Computed values

At the DFT (PBEsol) level, Hg2Zn3Se5 (space group Imm2) shows a G_VRH of 21.92 GPa, a VRH Young's modulus of 58.49 GPa, a ν_VRH of 0.334, a longitudinal acoustic velocity (polycrystalline average) of 3.633 km s⁻¹, a transverse acoustic velocity v_T in polycrystalline form of 1.813 km s⁻¹ and an elastic Debye temperature θ_D of 207.9 K.
According to r2SCAN meta-GGA, tetragonal CoRuSc6 (space group #139) (remark: doubtful) has a G_VRH of 38.72 GPa, a VRH Young's modulus of 98.89 GPa, an elastic modulus C11 of 122.3 GPa, an elastic modulus C12 of 64.04 GPa, an elastic modulus C13 of 52.70 GPa and an elastic modulus C33 of 92.42 GPa.
According to DFT (PBEsol), monoclinic In2ScYN4 (space group #11) has a G_VRH of 104.8 GPa, a VRH Young's modulus of 263.6 GPa, a ν_VRH of 0.258, a longitudinal acoustic velocity (polycrystalline average) of 6.828 km s⁻¹ and a transverse acoustic velocity v_T in polycrystalline form of 3.901 km s⁻¹.
At the PET-OMat-S (machine-learned potential) level, tetragonal HgCd4Se5 (space group #119) shows a G_VRH of 14.91 GPa, a VRH Young's modulus of 40.15 GPa, an elastic modulus C11 of 68.14 GPa, an elastic modulus C12 of 24.83 GPa, an elastic modulus C13 of 37.88 GPa and an elastic modulus C33 of 54.72 GPa.
At the SevenNet-l3i5 (machine-learned potential) level, ScTlGeBr6 (space group P312) shows a G_VRH of 4.61 GPa, a VRH Young's modulus of 12.35 GPa, an elastic modulus C11 of 27.70 GPa, an elastic modulus C12 of 16.38 GPa, an elastic modulus C13 of 9.92 GPa and an elastic modulus C33 of 10.29 GPa.
At the PET-OMat-S (machine-learned potential) level, CoNiRu2Cu3 (space group Imm2) shows a G_VRH of 73.96 GPa, a VRH Young's modulus of 194.8 GPa, an ω_max(Γ) of the simulation cell of 249.4 cm-1, a ΔE_mix vs. Imm2 CoNi3Cu3 and Imm2 CoRu3Cu3 of 40.45 meV/atom, a ν_VRH of 0.317 and a longitudinal acoustic velocity (polycrystalline average) of 5.264 km s⁻¹.
At the MACE-MPA-0 (machine-learned potential) level, orthorhombic Y5Ge6 (space group #65) (remark: doubtful: the cell is unstable against strain in DFT) shows a G_VRH of 23.10 GPa, a VRH Young's modulus of 63.00 GPa and a ν_VRH of 0.364.
According to PET-OMat-S (machine-learned potential), orthorhombic CoSc2As (space group #38) has a G_VRH of 48.57 GPa, a VRH Young's modulus of 125.8 GPa, a ν_VRH of 0.295, a longitudinal acoustic velocity (polycrystalline average) of 5.626 km s⁻¹, a transverse acoustic velocity v_T in polycrystalline form of 3.032 km s⁻¹ and an elastic Debye temperature θ_D of 387.5 K.
At the HSE06 hybrid DFT level, tetragonal OsRbCsO4 (space group #82) shows a G_VRH of 3.42 GPa, a VRH Young's modulus of 9.50 GPa, a ΔE_mix vs. I-42m Rb2OsO4 and I-42m Cs2OsO4 of -0.283 meV/atom, a ν_VRH of 0.391, a longitudinal acoustic velocity (polycrystalline average) of 2.171 km s⁻¹ and a transverse acoustic velocity v_T in polycrystalline form of 0.920 km s⁻¹.
According to SevenNet-l3i5 (machine-learned potential), orthorhombic AlNi2Ge3 (space group #20) has a G_VRH of 33.44 GPa, a VRH Young's modulus of 91.83 GPa, a ν_VRH of 0.373, a longitudinal acoustic velocity (polycrystalline average) of 4.948 km s⁻¹, a transverse acoustic velocity v_T in polycrystalline form of 2.226 km s⁻¹ and an elastic Debye temperature θ_D of 304.0 K.
According to MACE-MPA-0 (machine-learned potential), orthorhombic CuNiY (space group #51) has a G_VRH of 27.32 GPa, a VRH Young's modulus of 73.99 GPa, a ν_VRH of 0.354, a longitudinal acoustic velocity (polycrystalline average) of 4.327 km s⁻¹, a transverse acoustic velocity v_T in polycrystalline form of 2.055 km s⁻¹ and an elastic Debye temperature θ_D of 262.3 K.
At the MACE-MPA-0 (machine-learned potential) level, orthorhombic GaAlIn2Sc8 (space group #44) shows a G_VRH of 44.03 GPa, a VRH Young's modulus of 108.6 GPa, an ω_max(Γ) of the simulation cell of 254.1 cm-1, a ΔE_mix vs. P-6m2 Sc4InAl and P-6m2 Sc4InGa of -0.812 meV/atom, a ν_VRH of 0.233 and a longitudinal acoustic velocity (polycrystalline average) of 5.442 km s⁻¹.
According to PET-OMAD-S (machine-learned potential), monoclinic Sr2GeAs2 (space group #14) has a G_VRH of 25.22 GPa, a VRH Young's modulus of 62.62 GPa, an ω_max(Γ) of the simulation cell of 267.8 cm-1, a ν_VRH of 0.241, a longitudinal acoustic velocity (polycrystalline average) of 3.878 km s⁻¹ and a transverse acoustic velocity v_T in polycrystalline form of 2.264 km s⁻¹.
At the SevenNet-l3i5 (machine-learned potential) level, trigonal TiTa2Ba3O9 (space group #164) shows a G_VRH of 77.45 GPa, a VRH Young's modulus of 198.4 GPa, an elastic modulus C11 of 253.3 GPa, an elastic modulus C12 of 98.94 GPa, an elastic modulus C13 of 101.1 GPa and an elastic modulus C33 of 250.8 GPa.
According to MACE-MPA-0 (machine-learned potential), tetragonal GaIn8 (space group #139) (remark: doubtful: it relaxed to a cell whose proportions differ from the given one's by over 8%) has a G_VRH of 4.37 GPa, a VRH Young's modulus of 12.57 GPa, an elastic modulus C11 of 40.34 GPa, an elastic modulus C12 of 27.71 GPa, an elastic modulus C13 of 31.74 GPa and an elastic modulus C33 of 37.49 GPa.
According to SevenNet-l3i5+D3(BJ) (machine-learned potential), monoclinic Zn4MgCdTe6 (space group #8) has a G_VRH of 14.69 GPa, a VRH Young's modulus of 39.81 GPa, an ω_max(Γ) of the simulation cell of 266.7 cm-1, a ΔE_mix vs. Cm CdZn5Te6 and Cm CdMg5Te6 of 7.414 meV/atom, a ν_VRH of 0.355 and a longitudinal acoustic velocity (polycrystalline average) of 3.501 km s⁻¹.
At the DFT (PBEsol) level, orthorhombic AuAgK2Se2 (space group #38) shows a G_VRH of 16.14 GPa, a VRH Young's modulus of 41.92 GPa, a ν_VRH of 0.299, a longitudinal acoustic velocity (polycrystalline average) of 3.167 km s⁻¹, a transverse acoustic velocity v_T in polycrystalline form of 1.697 km s⁻¹ and an elastic Debye temperature θ_D of 188.8 K.
At the SevenNet-l3i5 (machine-learned potential) level, monoclinic Sn4Rh3 (space group #12) shows a G_VRH of 23.88 GPa, a VRH Young's modulus of 66.23 GPa, a ν_VRH of 0.387, a longitudinal acoustic velocity (polycrystalline average) of 3.769 km s⁻¹, a transverse acoustic velocity v_T in polycrystalline form of 1.619 km s⁻¹ and an elastic Debye temperature θ_D of 199.3 K.
According to GFN1-xTB (tight binding), Al3BAsP3 (space group Cm) has a G_VRH of 43.25 GPa, a VRH Young's modulus of 110.5 GPa, an ω_max(Γ) of the simulation cell of 545.1 cm-1, a ΔE_mix vs. Cm Al3BAs4 and Cm Al3BP4 of -74.45 meV/atom, a ν_VRH of 0.277 and a H_V (empirical estimate) of 6.530 GPa.
At the PET-OMat-S (machine-learned potential) level, monoclinic In3P2As (space group #6) shows a G_VRH of 29.34 GPa, a VRH Young's modulus of 74.51 GPa, a ν_VRH of 0.270 and a H_V (empirical estimate) of 4.431 GPa.
According to rigid-ion Morse (force field), cubic calcium metagermanate perovskite (space group #221) has a G_VRH of 124.6 GPa, a VRH Young's modulus of 313.3 GPa, an elastic modulus C11 of 334.4 GPa, an elastic modulus C12 of 155.6 GPa, an elastic modulus C44 of 155.6 GPa and a ν_VRH of 0.257. In the lab, CaGeO3 (Pnma) shows a shear modulus of 109.5 GPa (ultrasonic interferometry with synchrotron X-rays).
According to HSE06 hybrid DFT, monoclinic Cd2Si2P3As (space group #5) has a G_VRH of 41.41 GPa, a VRH Young's modulus of 106.0 GPa, a ν_VRH of 0.279, a longitudinal acoustic velocity (polycrystalline average) of 5.631 km s⁻¹, a transverse acoustic velocity v_T in polycrystalline form of 3.116 km s⁻¹ and an elastic Debye temperature θ_D of 369.8 K.
According to HSE06 hybrid DFT, Co4P4Te3Se (space group Pc) has a G_VRH of 105.0 GPa, a VRH Young's modulus of 245.1 GPa, a ΔE_mix vs. Pbca CoPSe and Pbca CoPTe of 18.64 meV/atom, a ν_VRH of 0.167, a longitudinal acoustic velocity (polycrystalline average) of 6.117 km s⁻¹ and a transverse acoustic velocity v_T in polycrystalline form of 3.867 km s⁻¹.
At the PET-OMat-S (machine-learned potential) level, Pd4NiIn5 (space group P4/mmm) shows a G_VRH of 31.24 GPa, a VRH Young's modulus of 85.29 GPa, an elastic modulus C11 of 128.5 GPa, an elastic modulus C12 of 90.91 GPa, an elastic modulus C13 of 95.91 GPa and an elastic modulus C33 of 127.0 GPa.